Formula; Symmetry; experiment; Functional; Rigidity modulus [GPa]; Young's modulus [GPa]; ν; Calculated density [g/cm³]; Bulk modulus under hydrostatic loading [GPa]; Elastic anisotropy (universal index)
C12H16F6N2O4V2; P-1; -; r2SCAN+rVV10; 10.9; 29.5; 0.35; 2.02; 27.7; 12
C14H8S2; P2_1/c, #14; -; r2SCAN+rVV10; 5.2; 13.8; 0.31; 1.55; 11.8; 5.5
C16H20Cu2MgN2O22; P-1, #2; -; r2SCAN+rVV10; 11.9; 31.1; 0.31; 2.18; 23.9; 3.2
Ag3CoTi8; P4/mmm, #123; -; r²SCAN; 58.2; 151; 0.30; 6.45; 125; 1.2
matlockite-type barium fluoroiodide; -; "bulk modulus 47 GPa; BaIF (P4/nmm): density 5.45 g/cm³ (Eu-doped)"; r2SCAN+rVV10; 18.5; 47.1; 0.28; 5.50; 33.8; 1.1
Mg4N12P6Te; I-43m, #217; -; r²SCAN; 74.7; 193; 0.29; 3.23; 153; 0.34
NiPdSrZn; R3m, #160; -; r²SCAN; 28.3; 73.5; 0.30; 6.38; 58.8; 1.9
AgO5SeTa; Pbcm, #57; -; r²SCAN; 37.3; 97.7; 0.31; 6.49; 82.1; 1.4
π-tin monosulfide; P2_13, #198; "SnS (Pnma): shear modulus 23.11 GPa (polycrystal, 97% dense, ultrasonic speeds), Young's modulus 39.6 GPa (ultrasonic pulse echo), Poisson's ratio 0.37 (ultrasonic pulse echo); SnS (alpha): bulk modulus 36.6 GPa; SnS (herzenbergite, Pnma): density 5.22 g/cm³"; r2SCAN+rVV10; 17.2; 42.4; 0.24; 4.99; 26.9; 0.21
Mn3Pd12Sb; P4/mmm, #123; -; r²SCAN; 56.3; 151; 0.35; 10.7; 163; 0.89
Al9NiSr; P6_3/mmc, #194; -; r²SCAN; 45.5; 114; 0.25; 3.26; 76.4; 0.29
AlGa; C2/m, #12; -; r²SCAN; 12.3; 34.8; 0.42; 4.85; 73.4; 0.79
Sc3IrO6; R-3; -; r²SCAN; 64.3; 174; 0.35; 5.99; 197; 0.16
BiSb11; Cm, #8; -; r2SCAN+rVV10; 24.7; 60.9; 0.23; 6.88; 34.2; 3.2
Ga2La3Pd4; C2/m, #12; -; r²SCAN; 13.7; 38.8; 0.42; 8.15; 78.5; 0.92
Ag5Hf; C2/m, #12; -; r²SCAN; 30.3; 83.5; 0.38; 11.1; 110; 5.1
AsCuHfSi; P4/nmm, #129; -; r²SCAN; 81.1; 203; 0.25; 9.03; 135; 0.22
AlGeSe; R-3m; -; r2SCAN+rVV10; 23.0; 57.3; 0.25; 4.08; 32.6; 2.4
CrTeSe4; P2/m; -; r2SCAN+rVV10; 21.0; 52.7; 0.25; 5.73; 26.4; 4.2
BiInN2Ti4; P-6m2, #187; -; r²SCAN; 71.0; 181; 0.28; 7.52; 136; 0.06
Ge2PdRhSr; P4/nmm, #129; -; r²SCAN; 45.3; 118; 0.31; 7.64; 102; 0.17
RuSc8Zn2; C2/m, #12; -; r²SCAN; 32.3; 84.5; 0.31; 4.27; 73.6; 1.2
CuAlP2Se6; R3; -; r2SCAN+rVV10; 20.3; 50.0; 0.23; 4.52; 24.0; 4.9
Ba4GaO8Ta; Cmmm, #65; -; r²SCAN; 50.0; 130; 0.30; 7.02; 106; 0.27